trigonal YHBrI (space group No. 164), two-dimensional structure, 3 ML / HISS+SOC / theoretical smallest direct gap 4.435 eV / hole mass (harmonic mean over directions) 0.932 m_e
monoclinic NbW2S4Te2 (space group No. 8) / BEEF-vdW (remark: doubtful: it includes the strain energy of another functional's geometry) / formation energy -0.6 eV per atom
indium vanadate-V, substitutional Al on the In site (Al(In)), on 1 of 4 sublattice sites / r²SCAN+rVV10 / theoretical widest gap near the Fermi level 2.013 eV / theoretical gap between filled and empty levels 2.013 eV
Pb2SeTe (space group C2/m) / hybrid DFT (HSE06) / lattice constant a 7.761 Å / lattice constant b 13.50 Å / lattice constant c 7.766 Å / density 8.063 g/cm³ / mean distance to the nearest neighbour 3.103 Å / β of the conventional cell 109.4 °
rhombohedral sodium hexachlorozirconate (space group No. 148), two-dimensional structure, 4 ML / HSEsol / electron affinity 4.0 eV
Cd2Zn3Se5 (space group I-4m2), (100) surface, 4.1 Å film / DFT (LDA) / ionization potential 5.8 eV
SnSi5N8 (space group F-43m) / DFT-PBEsol / volume 9 Å³ per atom
monoclinic Hf2Mo3Ge4 (space group No. 14), substitutional Ga on the Ge site (Ga(Ge)) (next to 1 Ge, 3 Hf and 5 Mo), on 1 of 16 sublattice sites / hybrid DFT (HSE06) / density of states within about 0.4 eV of the Fermi level 0.474 states/eV per atom
tetragonal Mg3TaIr4 (space group No. 123), neutral Mg antisite on the Ta site (Mg(Ta)), 32 atoms/cell / DFT (r2SCAN) / mean outward shift of the defect site's first shell of neighbours 0.037 Å / largest shift of a host atom 0.048 Å
HfZr5N5 (space group C2/m), (100) surface, 4.8 Å film / DFT (r2SCAN) / work function 2.9 eV
rhombohedral BiInMn2O6 (space group No. 146), substitutional Sn on the Bi site (Sn(Bi)), on 1 of 4 sublattice sites / r²SCAN+rVV10 / net spin moment of the cell 33 μB / largest spin moment on one atom 3.986 μB
hexagonal Co2Pd(10-10) (space group No. 189), 7.8 Å slab / DFT-PBEsol / surface energy 2.3 J/m²
Ni5Al3 (space group Pbam) / r²SCAN-L (remark: doubtful: it includes the strain energy of another functional's geometry) / formation energy -0.6 eV per atom
rhombohedral Cd2HgO3(11-20) (space group No. 166), 5.1 Å slab / r²SCAN+rVV10 / electron affinity 4.5 eV
tetragonal NbRu3Ge2(101) (space group No. 123), 11.4 Å slab / DFT (r2SCAN) / theoretical band gap 0.0 eV
La3GaO (space group Pm-3m), Cl substituting for O, 1 in 8 / DFT-PBEsol / density of states within about 0.4 eV of the Fermi level 0.727 states/eV per atom
rhombohedral copper aluminum diselenide (space group No. 160) / r²SCAN+SOC / density of states within about 0.4 eV of the Fermi level 0.084 states/eV per atom
orthorhombic K2Ag2GeSe4 (space group No. 70), substitutional Ra on the K site (Ra(K)), on 1 of 8 sublattice sites / DFT (r2SCAN) / lattice constant a 6.581 Å / lattice constant b 13.89 Å / lattice constant c 22.25 Å / mean distance from the doped site to its 17 nearest neighbours 3.875 Å / change in volume per atom 0.917 %
Zr2Co3Al (space group P63/mmc), (10-10) surface, 13.1 Å film / DFT-PBEsol / work function 3.9 eV
Nb2Al (space group I4/mcm), neutral Nb vacancy, 24-atom cell, Nb-rich / hybrid DFT (HSE06) (remark: doubtful: it includes the strain energy of another functional's geometry) / formation energy 3.4 eV
HfGe2 (space group P6222), (0001) surface, 11.6 Å film / DFT (r2SCAN) (remark: doubtful) / density of states within about 0.2 eV of the Fermi level 0.454 states/eV per atom
hexagonal HfOsAs(10-10) (space group No. 189), 11.3 Å slab / DFT (r2SCAN) / density of states within about 0.2 eV of the Fermi level 0.444 states/eV per atom
BiSb3S2Se2Te2 (space group Cm) / r²SCAN+D3(BJ) / volume 29 Å³ per atom
Sc4ZrCu (space group P4/mmm) / DFT-PBEsol / density of states within about 0.4 eV of the Fermi level 1.336 states/eV per atom
monoclinic Pb6S2SeTe3 (space group No. 5), neutral O at an interstitial site (O(i)), 36 atoms/cell / DFT (r2SCAN) / theoretical widest gap near the Fermi level 0.982 eV / theoretical gap between filled and empty levels 0.000 eV
orthorhombic Ba2Pt3Ga (space group No. 25), substitutional Si on the Ga site (Si(Ga)), on 1 of 4 sublattice sites / BEEF-vdW / density of states within about 0.4 eV of the Fermi level 0.499 states/eV per atom
tetragonal CaTaNO2 (space group No. 140) / r²SCAN+D3(BJ) / theoretical smallest direct gap 1.686 eV [measured: CaTaNO2 (perovskite, Pnma): optical gap = 2.4 eV (powder, 298 K, diffuse reflectance onset)]
orthorhombic SbTaO4 (space group No. 36) / MACE-MPA-0 (machine-learned potential) / volume 14 Å³ per atom [measured: SbTaO4 (Pnna): volume = 13.37 Å³/atom (diffraction)]
NiAs-type zirconium monotelluride / BEEF-vdW / volume 24 Å³ per atom [measured: volume = 22.49 Å³/atom (diffraction)]
trigonal CsGeBiBr6(11-20) (space group No. 149), 10.9 Å slab / WC / ionization potential 6.2 eV
monoclinic Pd2In(110) (space group No. 12), 14.7 Å slab / BEEF-vdW / density of states within about 0.2 eV of the Fermi level 0.350 states/eV per atom
rhombohedral Au7Ag6 (space group No. 166), substitutional Pb on the Ag site (Pb(Ag)) (16-fold site), on 1 of 24 sublattice sites / rMS-RPBEl (remark: doubtful: it includes the strain energy of another functional's geometry) / substitution energy 0.0 eV